Calculated properties

formula	space group	case	method	result	measured
W3Zn2CdGa6	Fmmm	-	PET-OMAD-S (machine-learned potential)	lowest zone-center optical phonon frequency (negative if imaginary) 33.76 cm⁻¹	-
BaSi$_{2}$	I4$_{1}$/amd, no. 141	-	r²SCAN	lattice parameter along the a axis 4.675 Å; lattice parameter c 14.17 Å; volumetric mass density 4.150 g/cm3; average nearest-neighbor distance ⟨d$_{NN}$⟩ 2.665 Å	BaSi2 (orthorhombic BaSi2 type, Pnma): density 3.68 g/cm³
rhombohedral BiFeO$_{3}$	R3c, no. 161	+2% (10$\bar{1}$0) biaxial strain, out-of-plane dimension fixed	PBEsol	lowest zone-center optical phonon frequency (negative if imaginary) 77.31 cm⁻¹	-
TiNbCN	P4/mmm, no. 123	lattice parameters set to ZrNbCN values	PBEsol+DMFT	largest persistent d-electron local moment in the paramagnet 0.124 Bohr magnetons; maximum short-time (τ = 0) d-shell moment 1.642 Bohr magnetons; effective mass enhancement 1.159	-
In4NAs3	Amm2	on the lattice of In4NP3	r²SCAN	lowest zone-center optical phonon frequency (negative if imaginary) 25.18 cm⁻¹	-
MgCdZn$_{3}$Se$_{5}$	Imm2, no. 44	-	LDA	E$_{form}$ -0.7 eV/atom	-
Sr$_{2}$Se$_{3}$	I4$_{1}$md, no. 109	-	HSE06	E$_{form}$ -1.7 eV/atom	-
LiCd$_{2}$GaS$_{4}$	I$\bar{4}$2m, no. 121	-	PBEsol+D3	hole effective mass (harmonic mean over directions) 0.461 m₀	-
InGa$_{3}$Al$_{2}$P$_{6}$	Cm, no. 8	-	HSE06	E$_{form}$ -0.5 eV/atom	-
TiCuB	Cmcm	-1.5% biaxial strain in the (001) plane	PBEsol	atomic volume 10 Å^3/atom	-
CuSbSe	Pmn21	-	r2SCAN-L	density of states within about 0.2 eV of the Fermi energy 0.350 states/eV per atom	-
T′-La$_{2}$PdO$_{4}$	-	-	r²SCAN	density of states within about 0.2 eV of the Fermi energy 0.457 states/eV per atom	-
Al$_{5}$N$_{2}$P$_{3}$	Imm2, no. 44	-	r²SCAN	atomic volume 16 Å^3/atom	-
ZnS	R3m, no. 160	+3% biaxial strain parallel to (0001)	LDA	computed lowest direct band-gap energy E$_{dir}$ 1.806 eV	unstrained ZnS (β, F-43m): band gap 3.6 eV (0 K)
CaCl$_{2}$	Pbcn, no. 60	-	r²SCAN	volumetric mass density 2.210 g/cm3; average nearest-neighbor distance ⟨d$_{NN}$⟩ 2.735 Å; lattice parameter along the a axis 6.285 Å; cell parameter along the b axis 7.658 Å; lattice parameter c 6.929 Å; shortest Ca nearest-neighbor distance 2.735 Å	a = 6.268, b = 7.619, c = 6.923 Å (cell quoted from ICSD 56769, on the paper's own axes); CaCl2 (Pnnm): density 2.15 g/cm³ (given as specific gravity)
SrCaCu$_{2}$Ga$_{2}$	P$\bar{3}$m1, no. 164	-	PBEsol	density of states within about 0.2 eV of the Fermi energy 0.718 states/eV per atom; direction-averaged Drude plasma frequency 5.109 eV; bare in-plane plasma frequency ω$_{p}$,ab 5.763 eV; Drude ħω_p (c-axis component) 3.443 eV; direction-averaged ρλ 10.73 10⁻¹⁶ Ω m²; product of resistivity and electron mean free path in the ab plane 8.716 10⁻¹⁶ Ω m²	-